compound & space group & measured & method & volume [Å³ per atom] \\
\hline
La$_{2}$Pd$_{2}$Pb & P4/mbm & volume 24.87 Å³/atom (diffraction) & DFT (r2SCAN) & 25 \\
Mg$_{8}$Ag & I4/mmm & - & DFT (r2SCAN) & 21 \\
CuGaZrS3 & Cmcm & - & DFT (r2SCAN) & 20 \\
YNi$_{3}$B & Imma & - & DFT (r2SCAN) & 13 \\
W$_{2}$MnFe$_{3}$ & P6$_{3}$/mmc & - & DFT (r2SCAN) & 13 \\
MgCd(AsO$_{4}$)F & C2/c & - & DFT (r2SCAN) & 12 \\
MgPd$_{4}$Sb & Cmmm & - & DFT (r2SCAN) & 16 \\
Sc$_{3}$AuIn$_{2}$ & P4/mmm & - & DFT (r2SCAN) & 21 \\
PrRu2Si2 & I4/mmm, No. 139 & - & DFT (r2SCAN) & 18 \\
Y$_{2}$ScMg & P4mm & - & DFT (r2SCAN) & 29 \\
Mg$_{3}$Pd$_{12}$Al & P4/mmm & - & DFT (r2SCAN) & 15 \\
C$_{2}$H$_{6}$MgO$_{6}$ & Pbca & - & r2SCAN+rVV10 & 9 \\
CaFe$_{2}$Al & Pmma & - & DFT (r2SCAN) & 18 \\
NaSr2SbBr8 & P2/m & - & r2SCAN+rVV10 & 34 \\
Ca$_{4}$AsP$_{2}$ & I-42d & - & DFT (r2SCAN) & 24 \\
Sc(SO$_{4}$)(OH) & C2/c & - & DFT (r2SCAN) & 12 \\
BaThS$_{3}$ & Pnma & - & r2SCAN+rVV10 & 27 \\
Hf$_{2}$CoNiIr$_{2}$Al$_{2}$ & P-4m2 & - & DFT (r2SCAN) & 15 \\
Ba$_{2}$Pt$_{3}$ZnGa$_{4}$ & P-4m2 & - & DFT (r2SCAN) & 21 \\
LaCoRuSi2 & I-4m2 & - & DFT (r2SCAN) & 17 \\
Sc$_{3}$Ni$_{8}$Sn & P3m1 & - & DFT (r2SCAN) & 13 \\
Y$_{2}$Ru$_{3}$Si & P6$_{3}$/mmc & - & DFT (r2SCAN) & 17 \\
Y$_{6}$GaSe$_{3}$S$_{2}$ & C2/m & - & DFT (r2SCAN) & 23 \\
Ta$_{2}$B & I4/mcm & volume 13.56 Å³/atom (diffraction) & DFT (r2SCAN) & 14 \\
Y$_{2}$Sc$_{5}$Zr & Pbam & - & DFT (r2SCAN) & 27 \\
C$_{12}$H$_{24}$B$_{2}$F$_{8}$GdNa$_{5}$O$_{21}$ & R32 & - & r2SCAN+rVV10 & 10 \\
K$_{2}$PaUSe$_{4}$ & P2/m & - & r2SCAN+rVV10 & 29 \\
Ta$_{6}$Mo$_{5}$Sn & Immm & - & DFT (r2SCAN) & 17 \\
Lu6IO12 & R-3 & - & DFT (r2SCAN) & 13 \\
Ti3VFe2 & P4/mmm & - & DFT (r2SCAN) & 14 \\
SmAuBi$_{2}$ & P4/nmm & - & r2SCAN+rVV10 & 26 \\
Ba2GaGeP & P21/m & - & r2SCAN+rVV10 & 32 \\